When NbS₂Br₂ (space group P1̄, No. 2) is calculated with hybrid DFT (HSE06), the calculated band gap is 2.43 eV. We ran hybrid DFT (HSE06) on Rb₃TaS₄ (space group I4̄3m, No. 217) and found that its calculated band gap is 3.56 eV. When Li4Re4O7SeF16 (space group P1) is calculated with hybrid DFT (HSE06), the calculated band gap is 2.25 eV. We ran DFT (LDA) on CoNiP (space group Pnma) and found that its calculated band gap is 0.00 eV. When Pt₄Cd₄Si (space group Cmmm, No. 65) is calculated with DFT (r2SCAN), the calculated band gap is 0.00 eV. When BiIn₁₁Ge₁₂O₄₂ (space group P3̄m1, No. 164) is calculated with hybrid DFT (HSE06), the calculated band gap is 2.54 eV. We ran hybrid DFT (HSE06) on PbZnTeO₆ (space group P312, No. 149) and found that its calculated band gap is 0.82 eV. When CaSn₂P₂ (space group R3̄m, No. 166) is calculated with r2SCAN+rVV10, the calculated band gap is 0.00 eV. When Ba3(AsO4)2 (space group R-3m) is calculated with DD-r2SCANH with spin-orbit coupling, the calculated band gap is 7.99 eV. We ran an optimally tuned hybrid with spin-orbit coupling on 6R-PbI2 (space group R-3m) and found that its calculated band gap is 2.60 eV. In experiments on PbI2 (P-3m1), the band gap is 2.6 eV (300 K). When CaYbNi₄ (space group F4̄3m, No. 216) is calculated with r2SCAN+rVV10, the calculated band gap is 0.00 eV. We ran DFT (PBE) on AcRu2B2 (space group Fddd) and found that its calculated band gap is 0.00 eV. We ran hybrid DFT (HSE06) on K₂H₇F₉ (space group P1, No. 1) and found that its calculated band gap is 9.41 eV. When RbBi₂Br₇ (space group P1̄, No. 2) is calculated with hybrid DFT (HSE06), the calculated band gap is 3.70 eV. We ran DD-r2SCANH with spin-orbit coupling on CsLiMoO₄ (space group F4̄3m, No. 216) and found that its calculated band gap is 8.38 eV. As measured, it has an optical gap of 4.2 eV (single crystal, optical absorption edge). We ran GW (G₀W₀@r2SCAN) on KZnP (space group P6₃/mmc, No. 194) (start: r²SCAN) and found that its calculated band gap is 1.99 eV. We ran DFT (r2SCAN) on BaCdO₂ (space group Pnma, No. 62) and found that its calculated band gap is 1.47 eV. We ran hybrid DFT (HSE06) on CsAu(IO₃)₄ (space group I4̄, No. 82) and found that its calculated band gap is 3.34 eV. In the lab, CsAu(IO3)4 (C2) shows a band gap of 2.6 eV. We ran r2SCAN+rVV10 on LiBiO₃ (space group R3̄, No. 148) and found that its calculated band gap is 1.72 eV. In the lab, LiBiO3 (Pccn) shows an optical gap of 1.8 eV (diffuse reflectance). We ran hybrid DFT (HSE06) on Li₂TlCl₃ (space group Immm, No. 71) and found that its calculated band gap is 4.62 eV. When CsYHgSe₃ (space group Cmcm, No. 63) is calculated with hybrid DFT (HSE06), the calculated band gap is 2.36 eV. Experimentally, it has a band gap of 2.54 eV (single crystal, (001) face, single-crystal optical absorption). When K₄Na₆Ba₂O₇ (space group P3̄m1, No. 164) is calculated with DFT (r2SCAN), the calculated band gap is 2.47 eV. When double perovskite Ca₂MgWO₆ is calculated with DD-r2SCANH with spin-orbit coupling, the calculated band gap is 5.79 eV. We ran DFT (r2SCAN) on NaIrS₂ (space group R3̄m, No. 166) and found that its calculated band gap is 1.35 eV.